rock salt rubidium bromide by LDA → static dielectric constant κ 4.8 [experiment: static permittivity 4.86 (298 K)]
brown phase BaCuNd2O5 by PBE → static dielectric constant κ 26.4 [experiment: static permittivity 22.1 (ceramic, microwave frequency)]
Li2B4O7 (lithium tetraborate) (space group I41cd, No. 110) by BLYP → static dielectric constant κ 5.6 [experiment: static permittivity 8.2 (single crystal, SAW substrate)]
orthorhombic yttrium orthoaluminate by HSEsol → static dielectric constant κ 15.8 [experiment: static permittivity 16 (300 K, at 10 GHz)]
trirutile cobalt tantalate by RPBE → static dielectric constant κ 42.4 [experiment: static permittivity 29 (microwave dielectric measurement)]
alpha-lithium iodate by B3LYP → static dielectric constant κ 7.3 [experiment: static permittivity 6.6 (for longitudinal-wave transducer element)]
rock salt silver chloride (space group Fm-3m, No. 225) by r2SCAN+rVV10 → static dielectric constant κ 10.0 [experiment: static permittivity 12.3 (cerargyrite)]
Ba3NiTa2O9 (barium nickel tantalate) (space group P-3m1, No. 164) by HSE06 → static dielectric constant κ 26.8 [experiment: static permittivity 23 (perovskite, ceramic, microwave, about 7 GHz)]
Sr5Nb4O15 (space group P-3c1) by LDA → static dielectric constant κ 48.0 [experiment: static permittivity 40 (polycrystal, 93% dense, microwave resonator)]
calcite CaCO3 (space group R-3c) by PBEsol → static dielectric constant κ 8.8 [experiment: static permittivity 8.67 (calcite)]
α-cesium chloride (space group Pm-3m, No. 221) by HSE06+D3 → static dielectric constant κ 7.2 [experiment: static permittivity 7.2]
zinc aluminate spinel (space group Fd-3m, No. 227) by HSE06 → static dielectric constant κ 8.6 [experiment: static permittivity 8.5 (spinel, ceramic, microwave frequency)]
marshite (copper(I) iodide) by PBE+D3 → static dielectric constant κ 7.6 [experiment: static permittivity 6.5 (experimental value quoted from Hanson et al.)]
BiSbSe2Te (space group R3m, No. 160) by RPBE (remark: it relaxed far from the starting structure) → static dielectric constant κ 61.4 [experiment: BiSbSe2Te (alloy, R-3m): static permittivity 200 (in the basal plane, Drude-Lorentz fit of far-infrared reflectivity)]
ZnTe (zinc telluride) (space group F-43m, No. 216) by r2SCAN+D4 → static dielectric constant κ 10.3 [experiment: static permittivity 10.4 (zincblende)]
PbCuAsS3 (space group Pmn21) by r2SCAN+rVV10 → static dielectric constant κ 19.6 [experiment: static permittivity 40 (seligmannite, 295 K, at 2 GHz)]
scheelite strontium tungstate by B3LYP → static dielectric constant κ 8.9 [experiment: static permittivity 7.9 (ceramic, microwave frequency)]
fersmite (calcium metaniobate) by revPBE+D3 → static dielectric constant κ 20.5 [experiment: static permittivity 22.8 (298 K, component 11, at 5-500 kHz)]
bismuthinite (bismuth sulfide) (space group Pnma, No. 62) by PBE0 → static dielectric constant κ 59.3 [experiment: static permittivity 100 (single crystal)]
Ca2Mg5Si8O22(OH)2 (space group C2/m) by HSEsol → static dielectric constant κ 6.5 [experiment: static permittivity 7.6 (tremolite)]
baghdadite (Ca3O9Si2Zr) by r2SCAN+D4 → static dielectric constant κ 11.5 [experiment: static permittivity 10.6 (cuspidine, ceramic, microwave frequency)]
ferroelectric LiNbO3 (space group R3c) by PBE → static dielectric constant κ 36.6 [experiment: static permittivity 28 (single crystal, 298 K, component along modulating field)]
B2BaCuO5 (space group C2, No. 5) by HSE06 → static dielectric constant κ 8.2 [experiment: static permittivity 7.3 (ceramic, microwave frequency)]
KTiO(AsO4) (space group Pna21) by r2SCAN+rVV10 → static dielectric constant κ 19.0 [experiment: static permittivity 18]
wolframite-type zinc tungstate by LDA → static dielectric constant κ 17.9 [experiment: static permittivity 16.6]
hexagonal cadmium sulfide by r2SCAN+D3 → static dielectric constant κ 8.7 [experiment: static permittivity 9.02 (300 K, for shear acoustic mode)]
rutile tin dioxide (space group P42/mnm, No. 136) by r2SCAN0 → static dielectric constant κ 10.3 [experiment: static permittivity 14 (cassiterite, natural mineral grains)]
inverse spinel magnesium ferrite (space group Imma, No. 74) by HSE06+D3 (remark: D3 may have made this false) → static dielectric constant κ 13.6 [experiment: MgFe2O4 (spinel, Fd-3m): static permittivity 8.5 (microwave ferrite material)]
mullite-type BiMn2O5 by r2SCAN+U, with HSE06's ε∞ → static dielectric constant κ 25.5
K2Mo2O7 (potassium dimolybdate) (space group P-1, No. 2) by B3LYP → static dielectric constant κ 11.8 [experiment: static permittivity 7.5 (triclinic, ceramic, at microwave frequency)]
thortveitite-type Mn2P2O7 (space group C2/m) by PBE+U → static dielectric constant κ 10.7 [experiment: static permittivity 7.34 (ceramic, microwave frequency)]
gamma-copper(I) bromide by LDA → static dielectric constant κ 8.4 [experiment: static permittivity 8 (zincblende, at 3 MHz)]